DFT results

compound	space group	case	functional	remark	result	experiment
CuSnAsS4	Imma	-	r²SCAN+D3(BJ)-ATM	-	calculated largest Eg near the Fermi energy 0.298 eV; calculated E_LUMO − E_HOMO 0.298 eV	-
orthorhombic Ca4N2Se	Cmcm, no. 63	Br_Se, 1 in 4	DD-RSH-CAM	doubtful	total magnetization of the cell 0.500 Bohr magnetons; largest local spin magnetic moment μ_spin 0.039 Bohr magnetons	-
ZnMoO4	C2/c	-	r²SCAN+rVV10	-	V/N 11.7 Å³ per atom	ZnMoO4 (P-1): volume 14.27 Å³/atom (diffraction)
tetragonal PuOCl	P4/nmm, no. 129	-	MS1	doubtful	calculated E_gap 0.00 eV	-
KTlCl2	R-3m	neutral K vacancy, 28-atom cell, from the pure elements	SevenNet-0 (machine-learned potential)	-	formation energy 3.08 eV	-
Ti2MnPd9	P4/mmm	neutral B interstitial, 48-atom cell	PBEsol	-	max. displacement of host atoms 0.098 Å	-
tetragonal BaAl2S4 (100)	I422, no. 97	3.8 Å film	LDA	-	calculated minimum direct energy gap 2.755 eV	bulk BaAl2S4 (cubic, Pa-3): band gap 4.1 eV
NbNiGe	Pnma	-	HSE06	-	calculated E_gap 0.00 eV	-
trigonal SrPtPdO6 (11-20)	P312, no. 149	5.2 Å film	PBEsol+DMFT	-	highest long-lived on-site d-electron moment in the paramagnetic (PM) phase 0.033 Bohr magnetons; max. d-shell μ_inst 1.128 Bohr magnetons	-
tetragonal MoRu4Al3	P4/mmm, no. 123	-	HSE06	-	near-Fermi-level density of states (DOS, window half-width ≈ 0.4 eV) 0.250 states/eV per atom	-
hexagonal Y8Ni	P-62m, no. 189	-	r2SCAN	doubtful: it includes the strain energy of another functional's geometry	heat of formation -0.06 eV atom⁻¹	-
tetragonal La14YAl	P4/mmm, no. 123	neutral V_La (site 4 of 5), 32-atom cell, from the pure elements	r2SCAN	-	formation energy 1.45 eV	-
rhombohedral Sr3CaPt2Pd	R3m, no. 160	-	PBEsol	-	B0 49 GPa	-
FeCo3Al2	P4/mmm	Ni substituting for Co (8-fold site), 1 in 12	PBEsol	doubtful: the average over energy may be far from the value at the Fermi level itself, and can even change the other way	near-Fermi-level density of states (DOS, window half-width ≈ 0.4 eV) 0.511 states/eV per atom; spin polarization ratio near the Fermi energy -10.30 %	-
BaCa2MgSi2O8	P-3	Na substituting for Ca, 1 in 6	SOGGA	-	total magnetization of the cell 0.999 Bohr magnetons; largest local spin magnetic moment μ_spin 0.170 Bohr magnetons	-
orthorhombic RuNiAl (001)	Cmcm, no. 63	3.8 Å film	MACE-MPA-0 (machine-learned potential)	-	E_surf 1.94 J m⁻²	-
orthorhombic Ca2ScPt4Si3	C222, no. 21	neutral V_Si (5-fold site), 30-atom cell	PBEsol	-	near-Fermi-level density of states (DOS, window half-width ≈ 0.4 eV) 0.536 states/eV per atom	-
gamma-Ti3O5	C2/c, no. 15	Li_Ti (site 2 of 2), 1 in 12	HSE06	doubtful: it includes the strain energy of another functional's geometry	energy of substitution -0.12 eV	-
SrInP	P4/nmm	-	optB88-vdW	-	near-Fermi-level density of states (DOS, window half-width ≈ 0.4 eV) 0.295 states/eV per atom	-
tetragonal MnAu7In2Sb2	I4/mmm, no. 139	neutral Sb_In, 24-atom cell	PBEsol+DMFT	not the ground state	highest long-lived on-site d-electron moment in the paramagnetic (PM) phase 4.042 Bohr magnetons; max. d-shell μ_inst 4.112 Bohr magnetons	-
monoclinic Ta7Mo	P2/m, no. 10	-	r2SCAN	-	unit-cell edge length a 2.858 Å; unit-cell edge length b 9.248 Å; length of lattice vector c 5.451 Å	-
GaNbO4	P2/c	(010) surface, 11.1 Å film	HSE06	-	EA 4.08 eV	-
tetragonal Hf2Pt9Bi	P4/mmm, no. 123	neutral V_Pt (site 1 of 4), 24-atom cell, from the pure elements	r2SCAN	-	formation energy 0.35 eV	-
orthorhombic SrAu2ZnAl	F222, no. 22	-	r2SCAN	-	near-Fermi-level density of states (DOS, window half-width ≈ 0.4 eV) 0.444 states/eV per atom	-
rock-salt CdS	Fm-3m	Ca substituting for Cd, 1 in 16	GW (G0W0 from HSE06)	doubtful	calculated largest Eg near the Fermi energy 1.218 eV; calculated E_LUMO − E_HOMO 1.218 eV	undoped CdS (phase not stated): band gap 2.4 eV (direct, bulk)
MgZn4S4Se	Imm2	(100) surface, 5.8 Å film	HSEsol	-	calculated E_gap 3.09 eV	-
tetragonal TiVNi2Ge4	I4/mmm, no. 139	-	WC	-	near-Fermi-level density of states (DOS, window half-width ≈ 0.4 eV) 0.727 states/eV per atom	-
cubic NaTl2AlF6	Fm-3m, no. 225	neutral Tl_Al, 40-atom cell, from the pure elements	PBEsol	-	formation energy 7.96 eV	-
monoclinic Ni2PtAuBi6	Pm, no. 6	-	HSE06	-	V/N 23.8 Å³ per atom	-
MgSc3Ir2	-	(110) thin film, about 9 Å thick (on the ordered crystal's own axes), with Ni for the outermost Ir	r2SCAN	-	calculated E_gap 0.00 eV	-
LaYRuPd	F-43m	Co substituting for Ru, 1 in 8	r²SCAN+rVV10	-	near-Fermi-level density of states (DOS, window half-width ≈ 0.4 eV) 0.499 states/eV per atom	-
Ti3Sb	Pm-3m	-	HSE06	doubtful: it includes the strain energy of another functional's geometry	heat of formation -0.40 eV atom⁻¹	-